MoNi2 (Fd-3m, #227)
functional: r2SCAN-L
enthalpy of formation: 0.0 eV per atom

gallium(III) arsenate (I-4, #82), at the lattice parameters of GaVO4
functional: DFT (PBEsol)
avg. NN distance rNN: 1.736 Å

AtBiS (P21/m, #11)
functional: DFT (r2SCAN)
remark: without LO-TO splitting
highest optical phonon frequency at Γ: 250 cm⁻¹

RbMgAuTe2 (Cmme)
functional: PET-OMAD-S (machine-learned potential)
Hill-averaged shear modulus GH: 5.98 GPa
VRH-averaged elastic modulus E: 16.10 GPa
Poisson's ratio (Voigt–Reuss–Hill average): 0.347
longitudinal wave speed cL in a polycrystal: 2.120 km/s
transverse acoustic velocity vT in polycrystalline form: 1.027 km/s
θD from the mean sound velocity: 107.2 K

LaRbSe2 (P-3m1, #164)
functional: G0W0+BSE
remark: doubtful
binding energy of the lowest zero-momentum exciton: 0.547 eV
lowest bright exciton energy: 3.538 eV
RI at 589 nm (incl. excitons): 2.350

Cd4SnSe5 (Imm2)
functional: BEEF-vdW
me*: 0.63 m₀

Au8HfScZn2 (P-1, #2), at a pressure of 3 GPa
functional: DFT (r2SCAN)
cell volume per atom: 17 Å^3/atom

CSi7 (Pmm2, #25), +2.4% [010] uniaxial strain
functional: hybrid DFT (HSE06)
remark: doubtful: the run may have ended in a false, metastable or unconverged electronic or spin state
theoretical electronic band gap: 0.0 eV

AlN (Fm-3m), -2.4% biaxial strain in the (001) plane
functional: AM05
remark: without LO-TO splitting
highest optical phonon frequency at Γ: 567 cm⁻¹
measured: AlN (F-43m): highest zone-centre phonon 646 cm⁻¹ (film, infrared spectroscopic ellipsometry)

AgHf2Ni (Amm2, #38)
functional: SevenNet-0 (machine-learned potential)
lowest zone-centre optic mode frequency (negative when imaginary): 76.18 cm⁻¹

strontium monoxide (P42/mnm, #136), at the lattice parameters of BaO
functional: SevenNet-0 (machine-learned potential)
lowest zone-centre optic mode frequency (negative when imaginary): 57.77 cm⁻¹

Cs2AuF (R-3m)
functional: r2SCAN-L
enthalpy of formation: -1.5 eV per atom

Mn8SeTe7 (P3m1)
functional: DFT (LDA)
remark: not the ground state
highest spin moment of any atom: 4.863 Bohr magnetons

CuOTeY (P4/nmm, #129)
functional: DFT (r2SCAN)
remark: doubtful
harmonic mean of the directional hole effective masses: 0.467 m₀

Fe4PdV (F-43m, #216)
functional: vdW-DF-cx
remark: doubtful
density of states within about 0.2 eV of the Fermi energy: 1.042 states/eV per atom
spin polarisation of the electronic states near the Fermi level: -16.08 %
highest spin moment of any atom: 2.026 Bohr magnetons

Ni6SnTa (P4/mmm, #123), biaxially strained by +2% in the (110) plane
functional: DFT (PBEsol)
theoretical electronic band gap: 0.0 eV

HfTaNbAu (F-43m)
functional: DFT (PBEsol)
remark: without LO-TO splitting
highest optical phonon frequency at Γ: 202 cm⁻¹

B4Pd7Pt (Cm, #8)
functional: MACE-MPA-0 (machine-learned potential)
cell volume per atom: 13 Å^3/atom

PRhY (P-62m, #189)
functional: DFT (r2SCAN)
phonon-induced electrical resistivity parallel to the basal plane at 300 K: 234.4 micro-ohm cm
phonon-limited resistivity along the c axis at 300 K: 116.2 micro-ohm cm
λep: 1.777
electronic mean free path ℓ at 300 K: 1.614 nm

YHSe2 (Pmn21)
functional: rVV10
harmonic mean of the directional hole effective masses: 0.559 m₀
Hill-averaged shear modulus GH: 16.52 GPa
VRH-averaged elastic modulus E: 41.28 GPa
Poisson's ratio (Voigt–Reuss–Hill average): 0.249

LiNbOsSn (F-43m, #216)
functional: DFT (r2SCAN)
harmonic mean of the directional hole effective masses: 0.479 m₀

Cd4KSb3 (P4/mmm, #123)
functional: DFT (r2SCAN)
enthalpy of formation: -0.3 eV per atom

B3Ca5FO9 (Cm, #8), at a pressure of 4 GPa
functional: DD-RSH-CAM
theoretical minimum direct energy gap: 8.669 eV

Cl2MnO2Sr2 (I4/mmm, #139)
functional: rVV10
cell volume per atom: 18 Å^3/atom